| Formula | Symmetry | Functional | Cell volume per atom [A^3/atom] | lab value |
|---|---|---|---|---|
| HfTiZr2Nb2N6 | Amm2 | GGA-PBEsol | 11 | - |
| Co-Pd compound Co2Pd | P-3m1 | GGA-PBE | 13 | - |
| Fe-Co-Ni compound Fe3Co2Ni | P4/mmm | GGA-PBE | 12 | - |
| MgHg3Zn4S8 (magnesium mercury zinc sulfide) | R3m | GGA-PBEsol | 22 | - |
| WTeS | C2/m | PBE+D3(BJ) | 21 | - |
| Si3Ge5 | P-43m | Tersoff (force field) | 22 | - |
| In3GaTe4 (indium gallium telluride) | I-42m | GGA-PBE | 33 | - |
| KAlTi2O6 (potassium aluminum titanium oxide) | Amm2 | GGA-PBEsol | 16 | - |
| HfZr2CN2 | Imm2 | GGA-PBE | 12 | - |
| La-Ni-Al-Ga compound La2Ni8AlGa | P-6m2 | GGA-PBEsol | 14 | - |
| cubic zinc sulfide | - | revPBE+D3(BJ) | 19 | volume = 19.09 Å³/atom (diffraction) |
| GaAl3PSb2As | Pm | PBE+D4 | 25 | - |
| TaGe2 | P6222 | PET-MAD-S 1.6 (machine-learned potential) | 16 | volume = 15.79 Å³/atom (diffraction) |
| TaNbMo2O11 (tantalum niobium molybdenum oxide) | R3m | PBE+D3(BJ) | 16 | - |
| Ge2SiC | P3m1 | PET-OMat-S (machine-learned potential) | 17 | - |
| InGaSe2 (indium gallium selenide) | I4/mcm | GGA-PBEsol | 25 | - |
| Al4CoRu3 | Im-3m | RPBE | 13 | - |
| Al5InN2P4 | Pm | GGA-PBEsol | 17 | - |
| Nb5SbO6 | I4/mmm | GGA-PBEsol | 13 | - |
| MnNiAs (manganese nickel arsenide) | F-43m | GGA-PBE | 15 | - |
| Al2PAs | P3m1 | GGA-PBE | 22 | - |
| rubidium cadmium fluoride (RbCdF3) | Pm-3m | RPBE | 19 | - |
| Na2TaNbO6 (sodium tantalum niobium oxide) | R3 | GGA-PBEsol | 12 | - |
| InGa3Sb4 (indium gallium antimonide) | P-43m | DFT-LDA | 29 | - |